Simulation summary

LDA predicts that a freestanding sheet of SnSSe has an electron affinity (EA) of 5.49 eV.
SCAN predicts that AuAgSn2In2 (space group P-6m2) (remark: doubtful) has an electronic density of states near the Fermi level (within about 0.2 eV) of 0.355 states/eV per atom.
r²SCAN+D4 gives In4Te2SeS (space group P3m1) a computed Eg (direct) of 0.439 eV.
PET-OMAD-S (machine-learned potential) gives TiHfCN (space group P4/mmm) a C44 of 145.2 GPa, a VRH Poisson's ratio of 0.215, a longitudinal acoustic velocity (polycrystalline average) of 7.025 km/s, a vt (polycrystal) of 4.232 km/s and a Debye temperature from elastic constants of 629.5 K. Measurements on TiHfCN (alloy, Fm-3m) find a Poisson's ratio of 0.21 (sound velocity).
GGA-PBE predicts that HfNbTiN3 (space group P3m1) has an electronic density of states near the Fermi level (within about 0.2 eV) of 0.377 states/eV per atom.
GGA-PBE gives sinoite (disilicon dinitride oxide) (pressurized to 10 GPa) a longest N–neighbour distance in the first coordination sphere of 1.717 Å and a volumetric strain of -8.465 %.
r²SCAN+rVV10 gives Sb2Sr2CaCu2O8 (space group I4/mmm) an atomic volume of 14.0 Å3/atom.
GGA-PBE gives AlB2-type zirconium diboride a c-axis resistivity scaling figure of merit (ρ0λ) of 24.66 10⁻¹⁶ Ω m².
GGA-PBE predicts that TiWO5 (space group Cc) (+2.4% biaxial (100) strain at constant perpendicular cell length) has a computed VBM–CBM gap of 2.38 eV.
GGA-PBE predicts that Pb2ZrSnO6 (space group I4mm) (remark: without LO-TO splitting) has a top zone-centre optical mode of 752 cm⁻¹.
rev-vdW-DF2 gives CuPb3O4 (space group Fmm2) (fixed CuSn3O4 cell) a magnetic moment of 0.00 μB/atom.
GGA-PBE gives TiPtSi (space group Pnma) (+1.6% biaxial strain in the (001) plane, other dimensions held) a mean nearest-neighbour distance of 2.502 Å, a shortest bond length from Ti to its first coordination sphere of 2.667 Å and a longest Ti–neighbour distance in the first coordination sphere of 3.423 Å.
LDA predicts that Ge2Si3C3Sn2 (space group R3m) (+2% biaxial strain in the (0001) plane, other dimensions held) has a computed VBM–CBM gap of 0.00 eV.
AM05 gives CoNi2Fe2 (space group R3m) (remark: doubtful: it includes the strain energy of another functional's geometry) a ΔEf of 0.03 eV per atom.
revPBE gives ScAlO3 (space group R3c) (remark: doubtful) an electron band mass of 2.71 m_e.
PET-MAD-S 1.6 (machine-learned potential) predicts that cubic CsPbF3 (space group Pm-3m) has a longitudinal acoustic velocity (polycrystalline average) of 3.347 km/s, a vt (polycrystal) of 1.691 km/s and a Debye temperature from elastic constants of 199.8 K.
PET-MAD-S 1.6 (machine-learned potential) gives FeB-type YPt (space group Pnma) (+1.2% uniaxial deformation along [001]) a strain energy per atom of 0.774 meV atom⁻¹ and a σ (uniaxial, tension positive) of 0.904 GPa.
r²SCAN gives ordered Ge0.5Si0.5O2 (space group P2) a min. optical phonon freq. at Γ (imag. as negative) of 65.17 cm⁻¹, a relative permittivity εr (electronic contribution, averaged over directions) of 2.637 and a static refractive index n(0) averaged over directions of 1.624.
PET-OMat-S (machine-learned potential) predicts that cubic perovskite TlGeI3 has an isotropic shear modulus μ (Hill approximation) of 9.94 GPa, a Young's modulus E in the Hill approximation of 25.81 GPa, a C11 of 44.11 GPa, a C12 of 9.98 GPa, a C44 of 6.81 GPa and a VRH Poisson's ratio of 0.299.
PBE+D3(BJ) gives In2GaBi3 (space group Imm2) (remark: doubtful: it includes the strain energy of another functional's geometry) a ΔEf of 0.09 eV per atom.
MACE-MPA-0 (machine-learned potential) predicts that Ga2Al2PAs3 (space group Cm) (-2% uniaxial strain along [100]) has a strain energy per atom of 3.499 meV atom⁻¹ and a σ (uniaxial, tension positive) of -2.438 GPa.
rev-vdW-DF2 predicts that a freestanding sheet of CdPbO2 (under an in-plane biaxial strain of -2%) (remark: doubtful) has an ionisation energy of 4.17 eV.
GGA-PBEsol predicts that Pb2ZnS2Se (space group I-4m2) (fixed Cd2ZnS2Se cell) has a mean nearest-neighbour distance of 2.431 Å and a mean bond length between the Pb site and its 4 nearest neighbours of 2.667 Å.
GGA-PBEsol predicts that a freestanding sheet of HfSeTe has a work function Φ of 4.89 eV.
GGA-PBEsol gives Mg6SeTe5 (space group Cmmm) (+1.6% biaxial strain in the (001) plane) a strain energy per atom of 4.144 meV atom⁻¹ and a direction-averaged in-plane stress σip (positive for tension) of 1.613 GPa.
PBE+D3 predicts that sodium chloride (fixed NaBr cell) has a relative permittivity εr (electronic contribution, averaged over directions) of 2.376, a static refractive index n(0) averaged over directions of 1.542 and a ne − no of 0.000. Experimentally, unstrained NaCl (Fm-3m) has an electronic permittivity of 2.35. Experimentally, unstrained NaCl (halite, cubic, Fm-3m) has a refractive index of 1.544 (at 589 nm).
mBJ gives scandium tantalate (space group Cmc21) (+2.4% uniaxial deformation along [100]) a computed VBM–CBM gap of 4.92 eV.
GGA-PBEsol predicts that ZrGeSi2O8 (space group C2) has a mass density of 2.852 g/cm³, a mean nearest-neighbour distance of 1.673 Å, a unit-cell parameter a of 7.428 Å, a cell parameter along the b axis of 7.396 Å, an angle between the a and c axes of the conventional cell of 91.05 ° and a mean bond length between the Zr site and its 4 nearest neighbours of 1.941 Å.
GGA-PBE predicts that TiCrS2 (space group P-3m1) has a lattice constant c of 5.962 Å and a mass density of 4.462 g/cm³.
GGA-PBE gives alpha-quartz-type carbon dioxide a computed VBM–CBM gap of 6.09 eV.
HSE predicts that aluminum nitride has a computed Eg (direct) of 5.866 eV. In the lab, it shows a band gap of 6.2 eV (adamantine, 300 K).
GGA-PBEsol predicts that Sc3InGaN5 (space group Cm) (under biaxial strain of -1.2% in the (001) plane) has a strain energy per atom of 4.207 meV atom⁻¹ and a direction-averaged in-plane stress σip (positive for tension) of -4.970 GPa.